Task: estimate the G₀W₀@r2SCAN result for spinel ZnSc2S4.
Answer: least direct gap by G0W0 from r2SCAN 2.05 eV and excess of the least direct gap over the band gap by G0W0 from r2SCAN 0.00 eV
Measurements on it find a band gap of 2.07 eV (powder, diffuse reflectance).

Q: What does G₀W₀@r2SCAN give for cadmium telluromolybdate (CdMoTeO6) in No. 113 (start: r²SCAN)?
A: The least direct gap by G0W0 from r2SCAN is 5.13 eV and the excess of the least direct gap over the band gap by G0W0 from r2SCAN is 0.06 eV.
Experimentally, it has a band gap of 3.59 eV (tetragonal).

Q: What does G₀W₀@r2SCAN give for SrCaSn in No. 62 (start: r²SCAN)?
A: The least direct gap by G0W0 from r2SCAN is 0.85 eV and the excess of the least direct gap over the band gap by G0W0 from r2SCAN is 0.00 eV.

Q: What does G₀W₀@r2SCAN give for Ba2AuBi in No. 225 (start: r²SCAN)?
A: The least direct gap by G0W0 from r2SCAN is 1.34 eV and the excess of the least direct gap over the band gap by G0W0 from r2SCAN is 0.38 eV.

Task: estimate the G₀W₀@r2SCAN result for SrTiN2 in P4/nmm.
Answer: least direct gap by G0W0 from r2SCAN 2.08 eV and excess of the least direct gap over the band gap by G0W0 from r2SCAN 0.02 eV
Experiment gives it a band gap of 1.63 eV (polycrystal, optical absorption edge).

Q: What does G₀W₀@r2SCAN give for Cs2Ta3I5Br4 in C2/m (start: r²SCAN)?
A: The least direct gap by G0W0 from r2SCAN is 2.43 eV and the excess of the least direct gap over the band gap by G0W0 from r2SCAN is 0.06 eV.

Q: What does G₀W₀@r2SCAN give for KBaMgF5 in No. 129 (start: r²SCAN)?
A: The least direct gap by G0W0 from r2SCAN is 10.16 eV and the excess of the least direct gap over the band gap by G0W0 from r2SCAN is 0.05 eV.

Q: What does G₀W₀@r2SCAN give for AgRhP2S6 in No. 163 (start: r²SCAN)?
A: The least direct gap by G0W0 from r2SCAN is 1.70 eV and the excess of the least direct gap over the band gap by G0W0 from r2SCAN is 0.04 eV.

Q: What does G₀W₀@r2SCAN give for cadmium pyrosulfate (CdS2O7) in No. 14 (start: r²SCAN)?
A: The least direct gap by G0W0 from r2SCAN is 7.92 eV and the excess of the least direct gap over the band gap by G0W0 from r2SCAN is 0.00 eV.

Q: What does G₀W₀@r2SCAN give for sodium potassium fluorosilicate (KNaSiF6) in No. 33 (start: r²SCAN)?
A: The least direct gap by G0W0 from r2SCAN is 12.70 eV and the excess of the least direct gap over the band gap by G0W0 from r2SCAN is 0.03 eV.

Q: What does G₀W₀@r2SCAN give for germanium(II) sulfide (GeS) in No. 160 (start: r²SCAN)?
A: The least direct gap by G0W0 from r2SCAN is 0.75 eV and the excess of the least direct gap over the band gap by G0W0 from r2SCAN is 0.13 eV.
As measured, GeS (Pnma) has a smallest direct gap of 1.6 eV (single crystal, room-temperature absorption).

Q: What does G₀W₀@r2SCAN give for CsNa5As2 in No. 156 (start: r²SCAN)?
A: The least direct gap by G0W0 from r2SCAN is 0.62 eV and the excess of the least direct gap over the band gap by G0W0 from r2SCAN is 0.01 eV.

Task: estimate the G₀W₀@r2SCAN result for Cd2GeSe4 in No. 121.
Answer: least direct gap by G0W0 from r2SCAN 2.71 eV and excess of the least direct gap over the band gap by G0W0 from r2SCAN 0.00 eV

Task: estimate the G₀W₀@r2SCAN result for Rb2PdS6 in No. 84 (start: r²SCAN).
Answer: least direct gap by G0W0 from r2SCAN 2.64 eV and excess of the least direct gap over the band gap by G0W0 from r2SCAN 0.13 eV

Task: estimate the G₀W₀@r2SCAN result for Li3Nd2ErSe2S4 in No. 164 (start: r²SCAN) (remark: 4f levels left out).
Answer: least direct gap by G0W0 from r2SCAN 3.87 eV and excess of the least direct gap over the band gap by G0W0 from r2SCAN 0.83 eV

Q: What does G₀W₀@r2SCAN give for half-Heusler TiCoSb in F-43m (start: r²SCAN)?
A: The least direct gap by G0W0 from r2SCAN is 1.90 eV and the excess of the least direct gap over the band gap by G0W0 from r2SCAN is 0.58 eV.